DFT results

formula  symmetry  system  theory  remark  result  experimental value
diamond cubic Si  Fd-3m  (001) surface, 20.5 Å film, hydrogen-capped  PBE  -  computed smallest direct gap 0.855 eV  bulk Si (Fd-3m): smallest direct gap = 3.4 eV (300 K)
ScAlO3  R-3c  -  revPBE  -  electron effective mass 2.07 m_0  -
Sc4InN5  I4/mmm  -  PET-OMat-S+D3(BJ) (machine-learned potential)  -  C44 137.3 GPa  -
W2Mo(001)  Fmmm  6.7 Å film  LDA  -  γ_surf 3.89 J m-2  -
KPd2O3  R-3m  neutral missing K atom (v_K), 24-atom cell  r2SCAN  -  average outward displacement of the defect's nearest neighbors 0.053 Å; maximum host-atom displacement 0.068 Å  -
t-Se  -  P substitutional (P_Se), 11.1% P  r²SCAN+D3(BJ)  -  lattice parameter c 5.075 Å; average of the 2 shortest interatomic distances from the doping site 2.249 Å; relative variation of the volume per atom -4.442 %  -
high-temperature tetragonal NbPO5  -  -  MACE-MPA-0 (machine-learned potential)  -  V/N 12.8 Å3/atom  NbPO5 (P4/n): volume = 11.97 Å³/atom (diffraction)
LaY3N4  Pm-3m  -  PBE  -  D_calc 6.065 g/cm^3; average nearest-neighbor distance ⟨dNN⟩ 2.509 Å; lattice parameter a 5.018 Å; average bond length from La to its 6 closest atoms 2.509 Å; average bond length from Y to its 6 closest atoms 2.509 Å  -
Sb4SeTe5  P2/m  -  PBE+D3(BJ)  -  lattice parameter a 7.312 Å; b-axis lattice constant 4.229 Å; lattice parameter c 10.19 Å; D_calc 6.527 g/cm^3; average nearest-neighbor distance ⟨dNN⟩ 3.003 Å; cell angle beta (conventional cell) 103.6 degrees  -
Na2Bi2S3Te(010)  Cm  6.3 Å film  LDA  -  conduction band minimum below the vacuum level 4.40 eV  -
FeO(101)  P42/mmc  7.4 Å film  r2SCAN  not the ground state  density of states at the Fermi level 0.452 states/eV per atom; spin polarization ratio near the Fermi energy -26.40 %; maximum local spin moment 3.364 Bohr magnetons  -
α-Sn  Fd-3m  (110) surface, 4.6 Å film, hydrogen-capped  PBEsol  -  E_surf with the bulk solid and H2 molecules as reference states 0.453 J m-2  -
rutile-type ZrO2  P42/mnm  Ge substituting for Zr, 1 in 8  PBEsol  -  lattice parameter a 4.803 Å; lattice parameter c 3.200 Å; average of the 6 shortest interatomic distances from the doping site 1.950 Å; relative variation of the volume per atom -3.197 %  -
TiSi  Cmmm  neutral Ti antisite on the Si site (Ti_Si), 32-atom cell, Si-rich  PBEsol  -  defect formation enthalpy ΔHf 1.79 eV  -
CuAlTe2(11-20)  R-3m  6.0 Å film  PBEsol  -  electronic density of states near the Fermi level (within about 0.2 eV) 0.409 states/eV per atom  -
BiSb5Te6  P3m1  Ge on the Sb site (Ge_Sb) (site 5 of 5), 20% Ge  HSE06  -  computed HOMO-LUMO energy gap ΔEHL 0.000 eV  -